DFT (PBEsol) run on Li2Pd7Pt5Cd2 [I-42m, no. 121] finished: cell volume per atom = 14.8 Å3/atom
DFT (PBEsol) run on Mg2Hg2TeSe3 [R3m], Br substituting for Se (site 2 of 3), 1 in 12 finished: a-axis length = 4.406 angstrom, c-axis lattice parameter = 42.19 angstrom, average nearest-neighbor distance at the 4-coordinate dopant site = 2.913 angstrom, per-atom volume change ΔV/V_0 = 1.692 %
DFT (PBEsol) run on YVO4 [I41/amd], (110) surface, 5.0 Å film finished: E_vac − E_VBM = 7.57 eV
HSE06@PBE run on B2NP (11-20) [R3m, no. 160], 8.7-Å-thick slab finished: calculated E_gap = 1.10 eV
r2SCAN+rVV10 run on WHfSe4 [Cm], sheet, 1 layer (remark: doubtful: it includes the strain energy of another functional's geometry) finished: enthalpy of formation = -0.79 eV per atom
HSE06@PBE run on InGaS3 (10-10) [R32, no. 155], 3.7-Å-thick slab finished: E_vac − E_VBM = 7.08 eV
DFT (PBEsol) run on baddeleyite (ZrO2), (100) surface, 10.1-Å-thick slab finished: electron affinity χ = 3.81 eV [experiment: ZrO2 (phase not stated): electron affinity = 2.5 eV]
DFT (r2SCAN) run on CsAgO [I4/mmm], neutral Cs-on-Ag antisite, 36-atom cell, from the pure elements finished: ΔE_f = -0.27 eV
HSE06@PBE run on GaAl4As5 [Imm2, no. 44] finished: calculated minimum direct band gap = 2.100 eV
DFT-LDA run on BN [P-6m2, no. 187], atomically thin sheet, 2L finished: hole effective mass (harmonic mean over directions) = 1.293 m_e
hybrid DFT (HSE06) run on zinc-blende GeC [F-43m], P substituting for Ge, 1 in 16 finished: calculated width of the largest electronic gap close to E_F = 2.268 eV, calculated electronic gap between occupied and empty levels = 0.000 eV
PBE+D3(BJ) run on Bi2Sb2Se3Te3 [Cm, no. 8] finished: cell volume per atom = 29.8 Å3/atom
HSE06@PBE run on WMoS2Se2 [Cm, no. 8], atomically thin sheet, 2L finished: calculated E_gap = 1.76 eV [experiment: WMoS2Se2 (alloy, P63/mmc): optical gap = 1.74 eV (nanostructure, UV-Vis absorbance)]
DFT (PBEsol) run on Ga2Al2P3As [Pm, no. 6] finished: calculated E_gap = 1.16 eV
WC run on KAuS [Cmcm], (100) surface, 12.5 Å film finished: surface energy per unit area = 0.27 J/m^2
DFT (PBEsol) run on Bi2Te3-type In2Te3 (11-20) [R-3m, no. 166], 8.6-Å-thick slab finished: work function Φ = 4.85 eV
SevenNet-l3i5 (machine-learned potential) run on HfZr2CN2 [I4mm] finished: lowest ω_opt(Γ) (< 0 if imaginary) = 117.2 1/cm
PET-OMat-S (machine-learned potential) run on La2O3 [P-3m1, no. 164], neutral oxygen monovacancy (4-fold site), -1% biaxial (0001) strain, 30-atom supercell, La-rich conditions finished: ΔE_f = 0.71 eV
MACE-MPA-0 (machine-learned potential) run on Ti3MoSi4 [Pmmm, no. 47], niobium-on-molybdenum substitution, (010) biaxial strain ε_∥ = -1.5% (ordered-cell indexing), 1 of 4 sublattice sites finished: ΔE_sub = -0.24 eV
DFT (PBE) run on Si4GeC3 [P-43m, no. 215], neutral silicon-on-germanium antisite defect, 32 atoms/cell finished: average outward movement of the atoms coordinating the defect site = -0.027 angstrom, maximum displacement of a host atom from its unrelaxed position = 0.027 angstrom
DFT (PBE) run on RbKGeF6 [P3m1] (remark: doubtful) finished: bulk modulus B_0 = 5 GPa
DFT (r2SCAN) run on NiAs-type NiBi (11-20) [P6_3/mmc, no. 194], 10.3-Å-thick slab finished: surface energy per unit area = 0.82 J/m^2
DFT (PBE) run on In5P2As3 [R3m] finished: cell volume per atom = 28.3 Å3/atom
PBE0@PBE run on K2S3 (100) [Cmc2_1, no. 36], 10.7-Å-thick slab finished: electron affinity χ = 2.56 eV
DFT (r2SCAN) run on A15 Nb3Al [Pm-3n], Zr substituting for Nb, 4.17% Zr finished: a-axis length = 5.195 angstrom, average nearest-neighbor distance at the 14-coordinate dopant site = 3.055 angstrom, per-atom volume change ΔV/V_0 = 0.854 %
DFT (PBEsol) run on TiO2 [P3_121, no. 152] finished: cell volume per atom = 19.7 Å3/atom [experiment: TiO2 (P42/mnm): volume = 10.40 Å³/atom (diffraction)]
DFT (PBE) run on InAsS4 [P2/m, no. 10] (remark: doubtful) finished: density of electronic states g(E) within roughly 0.2 eV on either side of the Fermi level = 0.264 states/eV per atom
DFT (PBEsol) run on MnP-type PtSi, indium-on-silicon substitution, dopant: In, 6.25% finished: density of electronic states g(E) within roughly 0.4 eV on either side of the Fermi level = 0.243 states/eV per atom
DFT (PBE) run on AuCuSn8 [C222, no. 21] (remark: doubtful) finished: density of electronic states g(E) within roughly 0.2 eV on either side of the Fermi level = 0.487 states/eV per atom
PET-MAD-S 1.6 (machine-learned potential) run on TiSi2-type TiGe2 (100), 3.7-Å-thick slab finished: surface energy per unit area = 1.43 J/m^2
PET-OMat-S (machine-learned potential) run on PdPtTe2 (010) [P2_1/m, no. 11], 4.0-Å-thick slab finished: surface energy per unit area = 0.45 J/m^2
PET-OMAD-S (machine-learned potential) run on Ta3CP2 [R32] finished: cell volume per atom = 14.1 Å3/atom